DFT results

## hexagonal Hf₅ZrO₆ [P6̄], under +4.5% shear between [11̄00] and [0001]
r²SCAN results
theoretical VBM–CBM gap: 0.00 eV

## tetragonal Al₆P₅As [P4̄m2], uniaxial [001] strain of +0.8%
RS-DDH results
theoretical VBM–CBM gap: 2.08 eV

## orthorhombic YRuIr [Imma], biaxially strained by +1.5% in the (001) plane
OFR2 results
theoretical VBM–CBM gap: 0.00 eV

## hexagonal VMo₃N₄ [P6̄m2], under +3.6% shear between [0001] and [11̄00]
HISS results
theoretical VBM–CBM gap: 0.00 eV

## tetragonal MgHf₂Ir₃ [P4/mmm], using the MgNb₂Ir₃ cell parameters
r²SCAN results
theoretical VBM–CBM gap: 0.00 eV

## tetragonal Li₂PbGeS₄ [I4̄2m], uniaxial [001] strain of +1.2%
HSE06 results
theoretical VBM–CBM gap: 3.02 eV
experiment: unstrained Li2PbGeS4 (I-42m): band gap 2.41 eV

## InSb3Se4Te2 [R3m], on the lattice of BiSb3Se4Te2
HSE06 results
theoretical VBM–CBM gap: 0.79 eV

## CrB-type YSi [Cmcm]
HSE06 results
theoretical VBM–CBM gap: 0.00 eV
experiment: band gap 0 eV (metallic, no gap)

## tetragonal BaWO₄, (001) biaxial strain, ε_∥ = +3%, ε_⊥ = 0
HSE06 results
theoretical VBM–CBM gap: 6.32 eV

## tetragonal LaAu₂ZnSi [I4̄m2], using the LaAu₂ZnAl cell parameters
r²SCAN results
theoretical VBM–CBM gap: 0.00 eV

## hexagonal TiPdGe [P6₃/mmc]
r²SCAN results
theoretical VBM–CBM gap: 0.00 eV

## GaVO4 [Cmcm]
PBEsol+U results
theoretical VBM–CBM gap: 3.10 eV

## orthorhombic YAgSSe [Cmm2], uniaxial ε_[010] = +2.25%, ε_⊥ = 0
r2SCANh results
theoretical VBM–CBM gap: 1.90 eV

## hexagonal Sc₂PBi [P6₃/mmc], at 0.5 GPa
PBEsol results
theoretical VBM–CBM gap: 0.00 eV

## Sc2ZnGeN4 [I-4], +2.4% biaxial strain in the (110) plane, other dimensions held
HISS results
theoretical VBM–CBM gap: 4.45 eV

## Mg4ZnCd3In4 [P-43m]
HSE12s results
theoretical VBM–CBM gap: 0.00 eV

## rhombohedral CuYTe₂ [R3m]
LDA results
remark: doubtful: the gap is so narrow that the bands may be crossed or inverted
theoretical VBM–CBM gap: 0.07 eV
experiment: CuYTe2 (low-temperature trigonal, P-3m1): band gap 0.6 eV (ceramic)

## InGa2PAs2 [I-4m2]
HSE06 results
theoretical VBM–CBM gap: 1.17 eV

## trigonal NbSn₃S₈ [P3̄m1], at 0.5 GPa
LDA results
theoretical VBM–CBM gap: 0.00 eV

## rhombohedral MgBeZn₂Te₄ [R3m], biaxially strained by -1.6% in the (101̄0) plane
optB88-vdW results
theoretical VBM–CBM gap: 1.56 eV

## HgZn4Te5 [R3m], at 0.5 GPa
HSE06 results
theoretical VBM–CBM gap: 1.32 eV

## triclinic SbP₃O₄F₄ [P1], using the AsP₃O₄F₄ cell parameters
DD-PBE0+SOC results
theoretical VBM–CBM gap: 6.12 eV

## chalcopyrite CuGaS₂, biaxially strained by -0.75% in the (001) plane
r2SCAN0 results
theoretical VBM–CBM gap: 3.14 eV
experiment: CuGaS2 (I-42d): band gap 2.53 eV (with an exciton binding energy of 29 meV added, extrapolated to 0 K, by photoluminescence, on a single crystal)

## monoclinic RbSnH₂ [C2]
N12-SX results
theoretical VBM–CBM gap: 2.47 eV